tetragonal Fe2Ni3Au (#123), lattice fixed to that of Fe2Ni3Cu by DFT (LDA) -> average DOS within approximately ±0.2 eV of the Fermi level 0.772 states/eV per atom, spin polarisation near the Fermi level -23.11 %, highest spin magnetic moment among all atomic sites 2.321 μB
rhombohedral KIrS2 (#160), uniaxially strained by +3% along [0001] by SOGGA11-X -> theoretical smallest direct gap 4.466 eV, elastic strain energy 5.353 meV per atom, uniaxial normal stress (compression negative) 2.754 GPa
cubic Ti2NbCu (#225) by OFR2 -> average DOS within approximately ±0.2 eV of the Fermi level 0.917 states/eV per atom, mean magnitude of the group velocity on the Fermi surface 2.698 10⁵ m/s
tetragonal AlB4N5 (#119) by GW (G₀W₀@r2SCAN) -> theoretical smallest direct gap 5.464 eV
Li3PSe4 (I-42m) by optPBE-vdW (remark: without LO-TO splitting) -> highest Γ-point phonon frequency 406 cm^-1
monoclinic TaGaSCl4 (#5) by rVV10 -> V/N 25.9 Å^3/atom
cubic CsAlH4 (#216) by SCAN0 -> V/N 20.7 Å^3/atom
trigonal Be3Zn3S5Se (#156), (0001) biaxial strain, ε = -2% by r2SCAN+D3(BJ) -> mean high-frequency relative permittivity 5.385, static refractive index n(0) averaged over directions 2.321, birefringence (n_e − n_o) 0.060
In5P4As (Imm2) by PET-OMAD-S (machine-learned potential) (remark: without LO-TO splitting) -> highest Γ-point phonon frequency 332 cm^-1
hexagonal-diamond Ge (P63/mmc) by rSCAN -> V/N 22.8 Å^3/atom; vs measured: Ge (Fd-3m): volume = 22.63 Å³/atom (diffraction)
tetragonal Ag2CdGeSe4 (#82) by DFT-r2SCAN -> V/N 26.5 Å^3/atom
rhombohedral Ga7P4As3 (#160) by DFT-r2SCAN -> a 3.919 Å, c-axis length 67.21 Å, D_calc 4.662 g/cm³, nearest-neighbor distance averaged over all atoms 2.379 Å
EuAg3Ga (I4mm) by DFT-HSE06 (remark: doubtful: it relaxed to a cell whose proportions differ from the given one's by over 8%) -> lowest Γ-point phonon frequency excluding acoustic modes (imaginary reported as negative) 48.34 cm^-1
cubic TiHf2V (#216) by DFT-PBEsol -> lowest Γ-point phonon frequency excluding acoustic modes (imaginary reported as negative) -42.77 cm^-1
orthorhombic ordered Ga0.5Al1.5NP (#35) by MACE-MPA-0 (machine-learned potential) -> lowest Γ-point phonon frequency excluding acoustic modes (imaginary reported as negative) 127.0 cm^-1
tetragonal MgLiCuSnSe4 (#82) by r2SCAN50 -> excess enthalpy over a mechanical mixture of I-4 MgCu2SnSe4 and I-4 MgLi2SnSe4 4.601 meV per atom
body-centered cubic Na, (111) biaxial strain, ε = -1.5% by DFT-r2SCAN (remark: doubtful: the k-mesh, or the interpolation on it, may be too coarse) -> V/N 37.0 Å^3/atom; vs measured: unstrained Na (Im-3m): volume = 37.71 Å³/atom (5 K, diffraction)
trigonal Hf2TiSnC4 (#156) by DFT-r2SCAN -> enthalpy of formation -0.20 eV/atom
rhombohedral K2H6SiO6 (#148) by DFT-PBEsol -> static relative permittivity 6.5
orthorhombic ordered Ga0.75Al0.25P0.25As0.75 (#25), (001) biaxial strain, ε = -3% by optB86b-vdW -> theoretical band-gap energy 0.94 eV
CuAu-ordered InGaP2 (P-4m2), 1 + 1 superlattice by DFT-r2SCAN -> theoretical band-gap energy 1.36 eV; vs measured: InGaP2 (phase not stated): band gap = 1.83 eV (p-type)
tetragonal Ag2InO4 (#88) by DFT-HSE06 -> enthalpy of formation -0.33 eV/atom
trigonal ZnNbF6 (#149) by DFT (LDA) -> V/N 11.9 Å^3/atom
tetragonal CaCu2GeSi (#107) by DFT-PBEsol -> elastic stiffness c33 173.9 GPa, elastic stiffness c44 53.83 GPa, direction-averaged ω_p 5.963 eV, Drude ħω_p (ab-plane component) 5.482 eV, c-axis Drude plasma frequency 6.823 eV, bulk resistivity × MFP, directional mean 12.10 10⁻¹⁶ Ω m²
As2STeSe (P2/m), on the lattice of Sb2STeSe by r2SCAN+rVV10 (remark: without LO-TO splitting) -> highest Γ-point phonon frequency 221 cm^-1
L12 TiAl3 by PET-OMat-S (machine-learned potential) -> lowest Γ-point phonon frequency excluding acoustic modes (imaginary reported as negative) 248.4 cm^-1
LiHfPtTl (F-43m) by r2SCAN+rVV10 -> average electron effective mass 1.26 m₀
monoclinic ordered GaTe0.25Se0.25S0.5 (#8), (100) biaxial strain, ε = +2% by rVV10 -> lowest Γ-point phonon frequency excluding acoustic modes (imaginary reported as negative) 55.31 cm^-1
monoclinic ScGa2AlSb4 (#12) by vdW-DF-C09 -> average DOS within approximately ±0.2 eV of the Fermi level 0.497 states/eV per atom
orthorhombic CsPtH2 (#63) by DFT-PBEsol (remark: doubtful: the k-mesh, or the interpolation on it, may be too coarse) -> average DOS within approximately ±0.2 eV of the Fermi level 0.133 states/eV per atom
rhombohedral Mo2SnN (#160) by PET-OMat-S (machine-learned potential) (remark: doubtful: the cell is unstable against strain in DFT) -> elastic stiffness c11 167.3 GPa, elastic stiffness c12 122.5 GPa, elastic stiffness c13 100.9 GPa, elastic stiffness c33 194.0 GPa, elastic stiffness c44 10.87 GPa
cubic CaIn3 (#221) by MACE-MPA-0 (machine-learned potential) -> longitudinal sound velocity v_l (polycrystalline) 2.997 km/s, transverse wave speed c_T in a polycrystalline solid 1.731 km/s, θ_D from elastic constants 192.1 K